Pb7SnTe8 in Fm-3m
functional: GW (G₀W₀@r2SCAN)
computed direct band gap: 0.701 eV

ScNbSn in P4/nmm
functional: TM
electronic DOS in a window of about ±0.4 eV centered on the Fermi energy: 0.787 states/eV per atom

SnWMoS6 in Cm
functional: rVV10
bulk modulus K: 41 GPa

ordered PtI0.5Br1.5 in P1, -2% biaxial strain in the (001) plane
functional: PBEsol
remark: doubtful
mean high-frequency relative permittivity: 8.815
direction-averaged n(0): 2.969

NaMgLaAg in F-43m
functional: PBEsol
ΔHf: 0.03 eV atom⁻¹

PbSe2O6 in P21/c
functional: r2SCAN
highest phonon frequency at q = 0 for the cell used in the calculation: 833.9 1/cm

YCr2SiP in I4mm
functional: r2SCAN+SOC
remark: not the ground state
net spin moment: 0.96 μB per atom

ZrAl3-type Pd3In in I4/mmm, -1% uniaxial strain along [001]
functional: r2SCAN
lowest optical-branch frequency at the BZ center (negative for an imaginary mode): 102.5 1/cm

Al2BAs3 in P3m1, +3% biaxial strain in the (0001) plane
functional: PBEsol+D3
strain energy Es: 17.61 meV per atom
direction-averaged in-plane stress σip (positive for tension): 4.656 GPa

CsTaOBr4 in C2
functional: PBEsol
Debye characteristic temperature from elastic data: 134.6 K

Ba2Y2Zn3Ag5 in P1
functional: PET-OMat-S (machine-learned potential)
bulk modulus K: 42 GPa

R-Nb2O5 in C2/m, -1% uniaxial strain along [001]
functional: HISS
computed direct band gap: 5.272 eV
strain energy Es: 1.102 meV per atom
longitudinal stress in uniaxial tension (+) or compression (−): -2.671 GPa
expt.: unstrained Nb2O5 (orthorhombic T-phase, Pbam): band gap 3.42 eV (powder, UV-vis spectroscopy)

CuGeAsTe in R3m
functional: LDA
bulk modulus K: 67 GPa

CsRbLi4P2 in Pmm2
functional: r2SCAN
effective mass of electrons: 0.31 m_0

CsRb2NaF4 in Imm2
functional: r2SCAN
density ρ: 3.872 g cm⁻³
mean NN distance: 2.461 Å
lattice parameter along the a axis: 3.825 Å
cell parameter along the b axis: 6.667 Å
lattice parameter c: 13.55 Å
average distance from the Na site to its 4 nearest neighbors: 2.214 Å

ordered Ba0.25Sr0.75O in Pm-3m, at 4 GPa
functional: PET-MAD-S 1.6 (machine-learned potential)
average lattice thermal conductivity at 300 K: 5.883 W m-1 K-1
orientation-averaged phonon thermal conductivity at 300 K for isotopically pure material: 5.896 W m-1 K-1

RbCdPO4 in I-4
functional: r2SCAN
ΔHf: -2.15 eV atom⁻¹

In2CuGa3O6 in C2/m, +3% biaxial strain in the (001) plane, other dimensions held
functional: LDA
electronic DOS in a window of about ±0.4 eV centered on the Fermi energy: 0.216 states/eV per atom

ZnNbF6 in P312, at 10 GPa
functional: PBEsol
atomic volume: 11.2 Å^3/atom

SbGa2B2P5 in R3m, at 1.5 GPa
functional: r2SCAN
atomic volume: 17.8 Å^3/atom

Rb2CaMgAs2 in P-4m2, on the lattice of Rb2CaMgSb2
functional: PBEsol
remark: doubtful
mean high-frequency relative permittivity: 7.053
direction-averaged n(0): 2.656

CuAlS2 (copper aluminum disulfide) in P63/mmc
functional: mBEEF
computed bandgap energy: 2.09 eV
expt.: CuAlS2 (chalcopyrite): band gap 3.5 eV (approximate)

ScCu2In3 in P6/mmm
functional: PET-OMat-S (machine-learned potential)
bulk modulus K: 73 GPa

MgHfZnGa in Pmmm, +0.75% biaxial strain in the (010) plane
functional: AM05
atomic volume: 17.2 Å^3/atom

Ca2Rh2Hg in Immm
functional: OFR2
ΔHf: -0.39 eV atom⁻¹

InNiF6 in R-3, -1.5% uniaxial strain along [0001]
functional: PBEsol
net spin moment: 0.12 μB per atom

CsLiMnTe2 in I-4m2, +1.6% biaxial strain in the (001) plane, other dimensions held
functional: PBEsol
remark: not the ground state
lowest optical-branch frequency at the BZ center (negative for an imaginary mode): 47.49 1/cm

Pd2AgGa in I4/mmm
functional: PET-OMat-S (machine-learned potential)
ΔHf: -0.39 eV atom⁻¹

ZnIn2Cl4 in C2/m
functional: optPBE-vdW
ΔHf: -1.15 eV atom⁻¹

ScIrGa2 in Cmcm, at 1.5 GPa
functional: r2SCAN
computed bandgap energy: 0.00 eV

Sc2InYN4 in P4mm
functional: PBEsol
harmonic average of the effective mass of holes over crystal directions: 0.380 m_0
Voigt–Reuss–Hill shear modulus: 120.0 GPa
polycrystalline Young's modulus (Hill): 295.3 GPa
elastic stiffness constant C11: 366.2 GPa
elastic stiffness constant C12: 79.88 GPa

FeGaO3 (gallium ferrite) in P63/mmc
functional: optB86b-vdW
remark: not the ground state
maximum spin magnetic moment on a single atom: 4.062 μ_B
expt.: FeGaO3 (Pc2_1n, Pna21): ordered moment 4.5 μB (for Fe, Fe2 site)